First-principles data

formula & symmetry & case & theory & remark & result & experiment \\
\hline
La4CSe3 & P2/c & neutral La vacancy (next to 2 C and 4 Se), 32-atom cell, from the pure elements & DFT-PBEsol & - & formation energy 3.31 eV & - \\
BaCaPdO₃ (barium calcium palladium oxide) & #15 & - & revTPSS & doubtful: it includes the strain energy of another functional's geometry & formation energy -2.01 eV per atom & - \\
ordered Ba₀.₂Ca₀.₈Te(1 1 0) surface & #12 & 8.6 Å thin film & DFT-HSE06 & - & calculated smallest direct gap 2.439 eV & - \\
SiN₂(1 1 0) surface & #205 & 4.7 Å thin film & WC & - & calculated smallest direct gap 0.441 eV & - \\
InHS & #2 & Sb dopant on a S site, 1 out of 8 & HSE06+D3(BJ) & - & calculated widest gap near the Fermi level 1.199 eV; calculated gap between filled and empty levels 0.387 eV; net spin moment of the cell 1 μB; largest spin moment on one atom 0.263 μB & - \\
FrYO2 & P63/mmc & neutral Fr vacancy, 32-atom cell, from the pure elements & DFT-HSE06 & doubtful: it includes the strain energy of another functional's geometry & formation energy 2.46 eV & - \\
HgCu₂GeS₃Se(0 1 0) surface & #8 & 11.7 Å thin film & DFT-HSE06 & - & surface energy 0.40 J/m² & - \\
SrRhBi & P21/m & - & r²SCAN+SOC & - & formation energy -0.58 eV per atom & - \\
Ru2CoNiAl4 & P4/mmm & - & DFT-PBEsol & - & lattice constant a 4.115 Å; lattice constant c 5.829 Å & - \\
Pd2Ag5 & C2/m & neutral Pd vacancy, 28-atom cell, Ag-rich & MS1 & doubtful: it includes the strain energy of another functional's geometry & formation energy 0.82 eV & - \\
La6IrCoPt2 & R3 & neutral Pt interstitial, 30-atom cell, from the pure elements & optB88-vdW & doubtful: it includes the strain energy of another functional's geometry & formation energy -2.04 eV & - \\
Al₃InN₂P₂(112̄0) surface & #156 & 3.5 Å thin film & HSEsol & - & calculated smallest direct gap 2.590 eV & - \\
pseudobrookite-type Ti₂MgO₅ & - & - & DSH & - & calculated widest gap near the Fermi level 5.985 eV; calculated gap between filled and empty levels 5.985 eV & band gap = 3.4 eV (pseudobrookite) \\
Y₈SiAs₄S₃ & #166 & neutral Ne in an interstitial position, supercell size: 32 atoms & DFT-r2SCAN & - & density of states within about 0.4 eV of the Fermi level 0.215 states/eV per atom & - \\
Rh₃Si (rhodium silicide) & #140 & (1 0 1) surface plane, 6.5 Å thin film & DFT-r2SCAN & - & work function 4.91 eV & - \\
EuPtGe & P213 & - & DFT-HSE06 & - & calculated band gap 0.00 eV & band gap = 0 eV (metallic, no gap) \\
K₂IrBr₆ (potassium iridium bromide) & #225 & - & DFT-r2SCAN & - & lattice constant a 10.30 Å & a = 10.283 Å (single crystal, 250 K, single-crystal X-ray diffraction) \\
NbVFe₂ intermetallic & #123 & - & DFT-PBEsol & - & bulk modulus 242 GPa & - \\
Ba₂SrMg intermetallic & #123 & Ca dopant on a Mg site, 1 out of 8 & r²SCAN+SOC & - & density of states within about 0.4 eV of the Fermi level 1.226 states/eV per atom & - \\
MgAl2Se4 & I-42m & P substituting for Se, 1 in 20 & PBEsol+SOC & - & net spin moment of the cell 0.996 μB; largest spin moment on one atom 0.312 μB; largest orbital moment on one atom, in size 0.002 μB & - \\
RaAl2Te4 & I422 & Y substituting for Ra, 1 in 4 & DFT-HSE06 & doubtful & net spin moment of the cell 0.500 μB; largest spin moment on one atom 0.165 μB & - \\
Mg₄AuCu intermetallic & #97 & neutral Au-site vacancy, relative to the pure elements, supercell of 48 atoms & DFT (LDA) & doubtful: it includes the strain energy of another functional's geometry & formation energy 2.25 eV & - \\
RbTlCdSe2 & C2/m & - & PBEsol+D3(BJ) & - & electron effective mass 0.59 electron masses & - \\
Au₇CdAg₂ intermetallic & #12 & - & DFT-r2SCAN & - & density of states within about 0.4 eV of the Fermi level 0.256 states/eV per atom; energy of mixing from Au7Ag3 and Au7Cd3 in the C2/m structure -7.454 meV/atom & - \\